crystal, symmetry, case, theory, remark, result, expt.
TiSiC2, P3m1, +1.5% biaxial strain in the (0001) plane, GGA-PBEsol, -, lowest optical phonon at the zone centre (negative if imaginary) 209.9 cm⁻¹, -
MgSnO3, R3c, -3% uniaxial strain along [0001], GGA-PBEsol, -, lattice constant a 5.295 Å; lattice constant c 13.62 Å; density 5.752 g/cm³; mean distance to the nearest neighbour 2.034 Å; shortest distance from O to its first shell of neighbours 2.034 Å; longest distance from O to its first shell of neighbours 2.166 Å, -
AlSc5N6, C2/m, -, optB86b-vdW, doubtful: it includes the strain energy of another functional's geometry, formation energy -1.98 eV per atom, -
Pt3IrGeSi3, Pm, -, PW91, doubtful: it includes the strain energy of another functional's geometry, formation energy -0.61 eV per atom, -
NiBe, Pm-3m, (001) in-plane biaxial strain of -0.8%, LAK, -, volume 8.9 Å³ per atom, -
bcc elemental iron, Im-3m, -, GGA-PBEsol, -, net magnetic moment 2.12 μB per atom, saturation moment per atom = 2.22 μB (bulk)
Al3Ga3Au2, P-4m2, -, WC, -, density of states within about 0.2 eV of the Fermi level 0.339 states/eV per atom, -
AsIn3O6, R3, -, SevenNet-0 (machine-learned potential), -, volume 13.3 Å³ per atom, -
AuPt, P-6m2, (0001) in-plane biaxial strain of +1.5%, EAM (force field), -, "energy relative to the unstrained cell 5.799 meV/atom; mean in-plane stress, positive in tension 3.483 GPa", -
GeSi3, R3m, (0001) in-plane biaxial strain of +1.5%, SevenNet-l3i5 (machine-learned potential), -, "energy relative to the unstrained cell 5.021 meV/atom; mean in-plane stress, positive in tension 2.483 GPa", -
Ni3Pt2RuSi6, P4mm, -, optB88-vdW, -, density of states within about 0.4 eV of the Fermi level 0.295 states/eV per atom; spin polarisation near the Fermi level 8.02 %; largest spin moment on one atom 0.468 μB, -
cubic perovskite cesium strontium trifluoride, -, -, PBE+D3(BJ), doubtful: it includes the strain energy of another functional's geometry, formation energy -3.53 eV per atom, -
Cd4SSe2Te, Pm, -, GGA-PBEsol, -, formation energy -0.52 eV per atom, -
BST 50/50, Fm-3m, +1% uniaxial deformation along [110], GGA-PBE, doubtful, hole mass (harmonic mean over directions) 1.195 m_e, -
Ti2Hf2CN3, R-3m, -, SevenNet-l3i5 (machine-learned potential), -, bulk modulus 255 GPa, -
SnGe2Si3N8, Pm, +3.6% biaxial strain in the (001) plane, PBE0@PBE, -, calculated smallest direct gap 4.390 eV, -
Ti8CN3, P2/m, -, r²SCAN, -, volume 12.5 Å³ per atom, -
Zn4SiGe3N8, P1, +2.4% uniaxial deformation along [010], GGA-PBE, -, volume 12.2 Å³ per atom, -
InCdCuO3, P3m1, pressure: 10 GPa, GGA-PBEsol, -, calculated band gap 0.00 eV, -
diplatinum silicide, P6_3/mmc, pressure: 10 GPa, GGA-PBE, doubtful, lattice constant c 5.971 Å, -
AlAuMn2, P4/mmm, lattice fixed to that of Mn2AuZn, GGA-PBE, -, calculated band gap 0.00 eV, -
ScGe2SbSe5, -, "sheet, -1.5% biaxial strain in its plane", HSE, -, calculated band gap 0.93 eV, -
NbMoN2, P-6m2, -, PW91, -, density of states within about 0.2 eV of the Fermi level 0.450 states/eV per atom; mean Fermi velocity 3.972 10⁵ m/s, -
PdAu3Cu, P3m1, -, r²SCAN, -, formation energy 0.16 eV per atom, -
W4S3Se4Te, Cm, +0.8% uniaxial strain along [010], PET-OMAD-S+D3(BJ) (machine-learned potential), -, volume 18.7 Å³ per atom, -
β-Ti3Au, Pm-3n, -1% biaxial strain in the (001) plane, GGA-PBEsol, -, volume 15.7 Å³ per atom, unstrained Ti3Au (Pm-3n): volume = 16.54 Å³/atom (diffraction)
WTa3N4, Imm2, (010) in-plane biaxial strain of -2%, GGA-PBEsol, -, "density of states within about 0.2 eV of the Fermi level 0.283 states/eV per atom; energy relative to the unstrained cell 21.66 meV/atom; mean in-plane stress, positive in tension -16.98 GPa", -
MgCu, Pm-3m, +1.5% shear deformation between [001] and [110], PET-OMat-S (machine-learned potential), without LO-TO splitting, highest zone-center phonon frequency 243 cm⁻¹, -
W6LiSe8, R-3, -, PET-OMAD-S (machine-learned potential), -, shear modulus (Hill average) 25.48 GPa; Young's modulus (Hill average) 66.25 GPa; elastic constant C11 78.72 GPa; elastic constant C12 25.12 GPa; elastic constant C13 47.21 GPa; elastic constant C33 132.4 GPa, -
NbTaHfN3, I4mm, -, PET-OMat-S (machine-learned potential), -, lowest optical phonon at the zone centre (negative if imaginary) 65.37 cm⁻¹, -
B19 TiPt, Pmma, -, GGA-PBEsol, -, volume 15.1 Å³ per atom, TiPt (Pm-3m): volume = 16.26 Å³/atom (diffraction)
thiospinel nickel cobalt sulphide, -, "under biaxial strain of -3.6% in the (110) plane, other dimensions fixed", GGA-PBEsol, -, "density of states within about 0.4 eV of the Fermi level 0.445 states/eV per atom; mean in-plane stress, positive in tension -14.77 GPa", -